First-principles data

Formula; Symmetry; Case; Theory; Remark; Result; experimental value
InGaAlAs3; P3m1; -; DFT (r2SCAN); -; mean electron effective mass 0.06 m_e; -
rutile-type zirconium(IV) oxide; P4_2/mnm, no. 136; -; DFT (r2SCAN); -; volume 12.9 Å³/atom; ZrO2 (P21/c): volume = 11.72 Å³/atom (diffraction)
lead yttrium tantalum fluoride (Pb2YTaF12); C222, no. 21; -; SCAN; -; computed band gap 4.76 eV; -
hafnium zirconium niobium nitride (Hf2ZrNb2N5); I4mm, no. 107; -; PET-MAD-S 1.6 (machine-learned potential); -; lowest optical phonon at the zone centre (negative if imaginary) 52.84 cm⁻¹; -
Ag2 Ba2 C1 Te1; P-6m2, no. 187; -; LAK; -; computed band gap 0.37 eV; -
Ge1 O8 Zr3; Amm2, no. 38; -; SevenNet-l3i5 (machine-learned potential); without LO-TO splitting; highest zone-center phonon frequency 779 cm-1; -
L11 PtCu; -; -; DFT-PBE; -; volume 14.1 Å³/atom; -
rubidium lanthanum zirconium oxide (RbLaZr2O6); P4/mmm, no. 123; -; SevenNet-l3i5 (machine-learned potential); without LO-TO splitting; highest zone-center phonon frequency 729 cm-1; -
lithium copper antimonide (Li2CuSb); F-43m, no. 216; -; PBEsol0; -; computed band gap 1.45 eV; -
Ga2AlAs2Sb; P3m1; -; DFT-PBE; -; "shear modulus (Hill average) 34.01 GPa; Young's modulus (Hill average) 84.78 GPa; elastic constant C11 105.4 GPa; elastic constant C12 34.94 GPa; elastic constant C13 26.20 GPa; elastic constant C33 116.2 GPa"; -
B1 aluminium arsenide; -; under biaxial strain of -3% in the (001) plane; DFT-PBEsol; doubtful; energy relative to the unstrained cell 24.57 meV/atom; -
Mo4 S7 Se1; Pm, no. 6; uniaxial strain ∥ [010]: +2.25%, transverse dimensions constant; GFN1-xTB (tight binding); doubtful: it relaxed to a cell whose proportions differ from the given one's by over 8%; "energy relative to the unstrained cell 4.028 meV/atom; uniaxial stress, positive in tension 3.043 GPa"; -
hafnium platinum sulfide (HfPtS4); P2/m, no. 10; uniaxial strain ∥ [001]: -4.5%, transverse dimensions constant; DFT (LDA); -; "hole mass (harmonic mean over directions) 0.461 m_e; energy relative to the unstrained cell 14.63 meV/atom; uniaxial stress, positive in tension -5.528 GPa"; -
LaNdO3; P3m1; -; DFT-PBE; -; volume 16.0 Å³/atom; -
As3 Mn4 Na4 P1; P4mm, no. 99; -; PET-OMat-S (machine-learned potential); -; volume 18.0 Å³/atom; -
indium gallium antimonide (InGaSb2); P3m1, no. 156; -; DFT (LDA); -; formation energy -0.09 eV/atom; -
hafnium arsenide (Hf3As4); I-43d, no. 220; -; DFT (r2SCAN); -; formation energy -0.91 eV/atom; -
magnesium hafnate; R-3, no. 148; -; MACE-MPA-0 (machine-learned potential); without LO-TO splitting; highest zone-center phonon frequency 633 cm-1; -
silicon(IV) oxide; I4_1/amd, no. 141; -; DFT-PBE; -; static dielectric constant 9.5; SiO2 (amorphous, silica glass): static permittivity = 3.8 (298 K)
HfO2; P42/nmc; at 12 GPa; DFT (LDA); -; mean electronic relative permittivity 5.122; HfO2 (phase not stated) at ambient pressure: electronic permittivity = 4 (refractive index squared)
3R-MoSSe; -; P = 4 GPa; GFN1-xTB (tight binding); -; computed smallest direct gap 1.495 eV; -
hafnium osmium silicide (HfOsSi); P-62m, no. 189; uniaxial strain ∥ [11-20]: +2.4%, transverse dimensions constant; DFT-PBEsol; doubtful: the average over energy may be far from the value at the Fermi level itself, and can even change the other way; density of states within about 0.2 eV of the Fermi level 0.444 states/eV per atom; -
magnesium copper oxide (MgCu3O4); Amm2, no. 38; in the unit cell of MgSn3O4; LDA+U; -; density of states within about 0.2 eV of the Fermi level 0.283 states/eV per atom; -
barium aluminum silicide (BaAl4Si3); P4/mmm, no. 123; -; SevenNet-l3i5 (machine-learned potential); -; "elastic constant C44 9.39 GPa; Poisson's ratio (Hill average) 0.400; longitudinal speed of sound in a polycrystal 3.845 km/s; transverse speed of sound in a polycrystal 1.573 km/s; elastic Debye temperature 190.3 K"; -